{"compound": "ZrRuAg₂", "space_group": "I4/mmm", "method": "HSE06 hybrid DFT", "average volume per atom [Å3/atom]": 16.9}
{"compound": "ScHf₂NbO₈", "space_group": "I-4", "method": "r²SCAN+rVV10", "average volume per atom [Å3/atom]": 10.9}
{"compound": "B₃N₂P", "space_group": "Imm2", "system": "ε_biax = +1.2% in the (100) plane", "method": "MACE-MPA-0 (machine-learned potential)", "average volume per atom [Å3/atom]": 8.2}
{"compound": "Si₅GeSn₄", "space_group": "I-4m2", "system": "under 4 GPa pressure", "method": "GFN1-xTB (tight binding)", "average volume per atom [Å3/atom]": 25.1}
{"compound": "SnSi₂", "space_group": "I4₁/amd", "method": "AM05", "average volume per atom [Å3/atom]": 24.5}
{"compound": "Y₂GeS", "space_group": "R-3m", "method": "HSE06 hybrid DFT", "average volume per atom [Å3/atom]": 23.5}
{"compound": "Sn₂PbS₂I₂", "space_group": "C2/m", "method": "r2SCAN meta-GGA", "average volume per atom [Å3/atom]": 35.8}
{"compound": "AgNi₂Ga", "space_group": "P4/mmm", "method": "HSE06 hybrid DFT", "average volume per atom [Å3/atom]": 12.9}
{"compound": "B20 CoSi", "space_group": "P2₁3", "method": "r2SCAN meta-GGA", "average volume per atom [Å3/atom]": 10.5}
{"compound": "La₂IrAg", "space_group": "R3m", "method": "vdW-DF", "average volume per atom [Å3/atom]": 30.7}
{"compound": "MnAl5", "space_group": "P-62m", "system": "+0.5% biaxial strain in the (0001) plane", "method": "SCAN", "average volume per atom [Å3/atom]": 14.1}
{"compound": "HfSn2S6", "space_group": "R-3", "system": "at 2 GPa", "method": "optB86b-vdW", "average volume per atom [Å3/atom]": 21.7}
{"compound": "3R-TaS₂", "system": "uniaxial [0001] strain of -3%", "measured": "unstrained TaS2 (Fmm2): volume 35.06 Å³/atom (diffraction)", "method": "DFT-LDA", "average volume per atom [Å3/atom]": 17.8}
{"compound": "La₂CoSn", "space_group": "R3m", "method": "r2SCAN meta-GGA", "average volume per atom [Å3/atom]": 25.5}